[PET-OMat-S (machine-learned potential)] monoclinic Cu₆Sn₅ (C2/c, no. 15): enthalpy of formation = 0.0 eV atom⁻¹ [measured: formation enthalpy = -77.4 kJ/mol (η', 298 K)]
[MS-PBEl] tetragonal Lu₄SnSiS₂ (I-4m2, no. 119): enthalpy of formation = -1.2 eV atom⁻¹
[RPA@r2SCAN] orthorhombic YNiMn (Pmma, no. 51) (remark: doubtful: it includes the strain energy of another functional's geometry): enthalpy of formation = 0.0 eV atom⁻¹
[DFT (PBEsol)] Ni5FeCo4 (P4/mmm): enthalpy of formation = 0.1 eV atom⁻¹
[r2SCAN meta-GGA] tetragonal Ni₂IrPtCu₂Al₂ (P-4m2, no. 115): enthalpy of formation = -0.4 eV atom⁻¹
[DFT (PBEsol)] cubic IrGe₂ (Fm-3m, no. 225): enthalpy of formation = -0.3 eV atom⁻¹
[PET-OMat-S (machine-learned potential)] rhombohedral NiAu₂AgIn₂ (R3m, no. 160): enthalpy of formation = 0.0 eV atom⁻¹
[vdW-DF2] trigonal Nb₃Si₅C₈ (P3m1, no. 156) (remark: doubtful: it includes the strain energy of another functional's geometry): enthalpy of formation = 0.0 eV atom⁻¹
[DFT (PBEsol)] UAs (Pm-3m): enthalpy of formation = -0.5 eV atom⁻¹ [measured: UAs (Fm-3m): formation enthalpy = -234.3 kJ/mol, or -1.214 eV/atom (298.15 K, National Bureau of Standards selected thermochemical value)]
[r2SCAN meta-GGA] MgZnIn4Se8 (R3m): enthalpy of formation = -0.8 eV atom⁻¹
[DFT (PBEsol)] monoclinic Sn₂Pb₂HgTe₅ (Cm, no. 8): enthalpy of formation = -0.3 eV atom⁻¹
[HSE06 hybrid DFT] rhombohedral KOsF₆ (R-3, no. 148) (remark: doubtful: it includes the strain energy of another functional's geometry): enthalpy of formation = -2.2 eV atom⁻¹